Compound & Symmetry & System & Method & Remark & Result & expt. \\
\hline
Ag3SnTe3 & P21/c & (102) surface & r²SCAN+rVV10 & perhaps lowered by a distortion & surface energy 0.33 J/m2 & - \\
Y4RhAg & F-43m & - & r2SCAN & - & shear modulus 25 GPa; Young's modulus 65 GPa & - \\
orthorhombic Fe$_3$Pd$_{13}$ intermetallic & Amm2 & - & r2SCAN & - & net magnetic moment 0.90 μB/atom & - \\
cubic BeTe (beryllium telluride) & F$\bar{4}$3m & - & derived from HSE06, and from the study of doping limits (r²SCAN, against HSE06's band edges) & - & span between the two doping limits 3.01 eV & - \\
orthorhombic cobalt ruthenium silicide (Co$_2$RuSi$_2$) & Pmma & - & r2SCAN & the magnetic order is undecided & net magnetic moment 0.36 μB/atom & - \\
tetragonal manganese cobalt boride (Mn$_2$CoB$_2$) & P4/mbm & (211) surface plane & r2SCAN & - & surface energy 2.75 J/m2 & - \\
orthorhombic CNSF$_5$ & Pnma & (102) surface plane & r²SCAN+rVV10 & - & surface energy 0.10 J/m2 & - \\
orthorhombic Ce$_3$Ni$_2$Sn$_7$ intermetallic & Cmmm & - & r2SCAN & - & volume 24.1 Å³/atom & volume = 23.71 Å³/atom (diffraction) \\
rhombohedral calcium tin selenide (CaSnSe$_2$) & R$\bar{3}$m & (0001) surface plane & r2SCAN & - & surface energy 0.22 J/m2 & - \\
tetragonal copper mercury selenide (CuHgSe$_2$) & I$\bar{4}$2d & (110) surface plane & r²SCAN+rVV10 & - & surface energy 0.48 J/m2 & - \\
monoclinic zirconium tantalum sulfide (ZrTaS$_4$) & P2/m & - & r²SCAN+D4 & - & bulk modulus 39 GPa & - \\
cubic titanium cadmium oxide (Ti$_3$Cd$_3$O) & Fd$\bar{3}$m & (331) surface plane & r²SCAN+rVV10 & perhaps lowered by a distortion & surface energy 1.22 J/m2 & - \\